DFT results

Ge3 O8 Si1 in R$\bar{3}$ / PBEsol (remark: without LO-TO splitting) / ω$_{max}$(Γ) 737 cm^-1
w-boron nitride, +0.75% shear strain between [11-20] and [1-100] / r2SCAN / lowest optical phonon frequency at Γ (imaginary shown as negative) 486.9 cm^-1
Pd3 Pt2 in I4/mmm / SevenNet-l3i5 (machine-learned potential) / E$_f$ -0.04 eV/atom
C2 Nb1 Ti1 in R3m / vdW-DF3-opt2 / computed E$_{gap}$ 0.00 eV
Ba2Bi2O2Te2S in C2/m / PBEsol / bulk modulus 42 GPa
TiPtSSe3 in P3m1, on the lattice of ZrPtSSe3 / HSE06+D3(BJ) / computed E$_{gap}$ 0.51 eV
V6N2O in P-31m / r2SCAN / mass density 6.175 g/cc / mean nearest-neighbour distance 1.998 Å / lattice parameter a 4.936 Å / cell parameter along the c axis 4.457 Å / average V-site bond length (3 nearest neighbors) 2.008 Å
Rh2In2Sn in P-3m1 / BLYP / bulk modulus 83 GPa
Al2 Fe1 Ir2 Pd1 Ti2 in P$\bar{4}$m2, -1% biaxial strain in the (001) plane / PBEsol / volume 13.7 Å³/atom
Al1 K3 P2 in Ibam, +2.4% biaxial strain in the (001) plane / vdW-DF-cx / volume 29.6 Å³/atom [experiment: unstrained Al1 K3 P2 (P-1): volume = 29.67 Å³/atom (diffraction)]
L12 TaRh$_3$, +4.5% shear strain between [110] and [001] / r2SCAN / mean nearest-neighbour distance 2.689 Å / minimum first-shell distance around Ta 2.689 Å / distance from Ta to its farthest first-shell neighbor 2.776 Å
Ti5Cu in Cmmm / SG4 / volume 15.8 Å³/atom
Hf2 Pt1 Se6 in R$\bar{3}$ / MS-B86bl (remark: doubtful) / electron effective mass m* 0.91 m0
YbOCl in R-3m, at 6 GPa / rVV10 (remark: 4f levels left out) / average DOS within approximately ±0.2 eV of the Fermi level 3.797 states/eV per atom
Cd4 Mg1 Se5 Te1 Zn1 in Cm / PBEsol / electron effective mass m* 0.08 m0
Ge2 Mg1 Sc1 in P4/mmm / LDA / computed E$_{gap}$ 0.00 eV
SrBa2Br5Cl in Cm / PET-OMAD-S (machine-learned potential) (remark: without LO-TO splitting) / ω$_{max}$(Γ) 140 cm^-1
Bi1 Ca1 Li1 in I4/mmm / PET-OMAD-S (machine-learned potential) / volume 26.8 Å³/atom
Hf2 N1 Zn1 in R$\bar{3}$m / HSE06 / bulk modulus 148 GPa
Ca1 Li2 O4 Ti1 in I$\bar{4}$2m / PBEsol+D3(BJ) (remark: without LO-TO splitting) / ω$_{max}$(Γ) 715 cm^-1
PrCrO$_3$ (praseodymium orthochromite) in R$\bar{3}$c / PBEsol / magnetic moment 1.00 μB per atom
Bi1 F5 K2 O1 in I4mm / PBE0 (remark: without LO-TO splitting) / ω$_{max}$(Γ) 699 cm^-1
Li1 Na2 S4 Sb1 in P$\bar{4}$2m / r2SCAN / lowest optical phonon frequency at Γ (imaginary shown as negative) 51.62 cm^-1 / average high-frequency dielectric constant 2.453 / polarization-averaged long-wavelength refractive index 1.566 / optical birefringence (extraordinary minus ordinary) 0.063
Cu3 In2 Ni1 in P$\bar{3}$m1 / BLYP / average DOS within approximately ±0.2 eV of the Fermi level 0.321 states/eV per atom
In1 Pd3 Pt4 in I4/mmm, on the lattice of Pt4Pd3Al / PBEsol (remark: without LO-TO splitting) / ω$_{max}$(Γ) 235 cm^-1
Sc4SnO8 in C2/m / PBEsol / low-frequency dielectric constant 12.9
Al1 Ga1 In2 N4 in P$\bar{4}$2m, -3% biaxial strain in the (001) plane / PBEsol / elastic strain energy 15.76 meV per atom / average in-plane stress (tensile positive) -6.484 GPa
Cu3PSe4 in P-43m, -1% biaxial strain in the (001) plane / PBEsol / computed E$_{gap}$ 0.00 eV [experiment: Cu3PSe4 (Pmn21): optical gap = 1.4 eV (at room temperature, by diffuse reflectance, on a powder)]
Al1 B1 W4 in I422 / PET-OMat-S (machine-learned potential) / largest normal-mode wavenumber at the simulation cell's Brillouin-zone center 492.8 cm^-1 / energy of mixing ΔE$_{mix}$ (reference states: W$_2$B and W$_2$Al, both in space group I4/mcm) 99.15 meV per atom
hexagonal trisodium phosphide in P6$_3$/mmc / HSE06 / computed E$_{gap}$ 1.10 eV
Mg$_3$BN$_3$ (magnesium boronitride) in P4/mmm, +2.4% uniaxial strain along [110] / M06 / computed minimum direct band gap 2.475 eV
Pd2 Ti1 Zr3 in P4mm / r²SCAN+SOC / volume 19.0 Å³/atom